Task: estimate the PBEsol result for InWO₃ (Pm-3m, cubic) ([001] axis strained uniaxially by +0.75%).
Answer: lowest optical phonon at the zone centre (negative if imaginary) 96.87 cm⁻¹

Q: What does PET-OMat-S (machine-learned potential) give for ZrCoSi₄ (Amm2, orthorhombic)?
A: The lowest optical phonon at the zone centre (negative if imaginary) is -32.31 cm⁻¹.

Q: What does PBEsol give for wurtzite lithium iodide (-2.25% isotropic strain within the (0001) plane)?
A: The lowest optical phonon at the zone centre (negative if imaginary) is 26.19 cm⁻¹, the mean electronic relative permittivity is 3.333, the long-wavelength refractive index (mean over directions) is 1.825 and the birefringence (extraordinary less ordinary index) is 0.000.
Measurements on unstrained LiI (Fm-3m) find an electronic permittivity of 3.8 and a refractive index of 1.96 (298 K, Eu-activated).

Task: estimate the vdW-DF result for tetragonal perovskite strontium hafnate.
Answer: lowest optical phonon at the zone centre (negative if imaginary) -82.35 cm⁻¹

Q: What does PBEsol give for Mg₂GeSiN₄ (Pc, monoclinic)?
A: The lowest optical phonon at the zone centre (negative if imaginary) is 168.0 cm⁻¹, the mean electronic relative permittivity is 4.717 and the long-wavelength refractive index (mean over directions) is 2.172.

Q: What does EAM (force field) give for W5Mo2 (Fmmm)?
A: The lowest optical phonon at the zone centre (negative if imaginary) is 57.04 cm⁻¹.

Task: estimate the PET-MAD-S 1.6 (machine-learned potential) result for Ge₂SSe (R-3m, rhombohedral).
Answer: lowest optical phonon at the zone centre (negative if imaginary) -127.3 cm⁻¹

Task: estimate the PBE result for Cu2InGaO4 (P-3m1) (-1.2% biaxial strain in the (0001) plane).
Answer: lowest optical phonon at the zone centre (negative if imaginary) 45.49 cm⁻¹

Q: What does PBE give for alpha-cristobalite silica (P4₁2₁2, tetragonal)?
A: The lowest optical phonon at the zone centre (negative if imaginary) is 38.90 cm⁻¹, the mean electronic relative permittivity is 2.220, the long-wavelength refractive index (mean over directions) is 1.490 and the birefringence (extraordinary less ordinary index) is -0.003.
When it is measured, the electronic permittivity is 2.2 (along c), the refractive index is 1.487 (low-cristobalite, at 589 nm, 298 K, synthetic, mean index, white light, immersion) and the size of the birefringence is 0.003 (α-cristobalite, single crystal, average value for the natural mineral).

Q: What does PET-OMAD-S+D3(BJ) (machine-learned potential) give for Li5AgCl6 (C2/m)?
A: The lowest optical phonon at the zone centre (negative if imaginary) is 57.49 cm⁻¹.

Q: What does PBE+D3(BJ) give for WMoS₂Se₂ (P-6m2, hexagonal) (-3% isotropic strain within the (0001) plane)?
A: The lowest optical phonon at the zone centre (negative if imaginary) is 32.08 cm⁻¹, the mean electronic relative permittivity is 13.20 and the long-wavelength refractive index (mean over directions) is 3.633.

Q: What does PBE+D3(BJ) give for Se (selenium) (P3₁21, trigonal) (+4.5% isotropic strain within the (0001) plane)?
A: The lowest optical phonon at the zone centre (negative if imaginary) is 113.4 cm⁻¹.

Task: estimate the GFN1-xTB (tight binding) result for InGa₃AlN₅ (R3m, rhombohedral).
Answer: lowest optical phonon at the zone centre (negative if imaginary) 51.86 cm⁻¹

Task: estimate the SevenNet-l3i5 (machine-learned potential) result for YSc₄AlN₆ (C2, monoclinic).
Answer: lowest optical phonon at the zone centre (negative if imaginary) 126.3 cm⁻¹

Q: What does PET-OMat-S (machine-learned potential) give for MnCo₇ (P4/mmm, tetragonal)?
A: The lowest optical phonon at the zone centre (negative if imaginary) is 141.2 cm⁻¹.

Task: estimate the r2SCAN result for TlSe-type thallium indium ditelluride.
Answer: lowest optical phonon at the zone centre (negative if imaginary) 15.48 cm⁻¹

Q: What does PBE give for NiAs-type scandium monotelluride?
A: The lowest optical phonon at the zone centre (negative if imaginary) is 117.4 cm⁻¹.

Task: estimate the LDA result for Al₃SbAs₂ (P3m1, trigonal).
Answer: lowest optical phonon at the zone centre (negative if imaginary) 53.97 cm⁻¹

Q: What does LDA give for KTaO₃ (potassium tantalate) (Pm-3m, cubic) (-3.6% isotropic strain within the (001) plane)?
A: The lowest optical phonon at the zone centre (negative if imaginary) is -194.7 cm⁻¹, the mean electronic relative permittivity is 5.362, the long-wavelength refractive index (mean over directions) is 2.316 and the birefringence (extraordinary less ordinary index) is 0.022.
When unstrained KTaO3 (Pm-3m) is measured, the electronic permittivity is 4.592. When unstrained KTaO3 (cubic, Pm-3m) is measured, the refractive index is 2.24 (single crystal, at 623 nm).

Task: estimate the PBE result for Cd₇Sb (P4/mmm, tetragonal).
Answer: lowest optical phonon at the zone centre (negative if imaginary) -25.71 cm⁻¹

Task: estimate the PET-OMAD-S (machine-learned potential) result for ZrTa₂ (Fmmm, orthorhombic).
Answer: lowest optical phonon at the zone centre (negative if imaginary) 46.79 cm⁻¹

Q: What does EAM (force field) give for ZrCo₂ (Fd-3m, cubic)?
A: The lowest optical phonon at the zone centre (negative if imaginary) is 105.1 cm⁻¹.

Task: estimate the PET-OMAD-S+D3(BJ) (machine-learned potential) result for ε-indium monoselenide (+3% isotropic strain within the (0001) plane).
Answer: lowest optical phonon at the zone centre (negative if imaginary) 24.43 cm⁻¹

Q: What does rVV10 give for WMoTe4 (Pmmn) (+1.5% uniaxial strain along [001])?
A: The lowest optical phonon at the zone centre (negative if imaginary) is 21.40 cm⁻¹.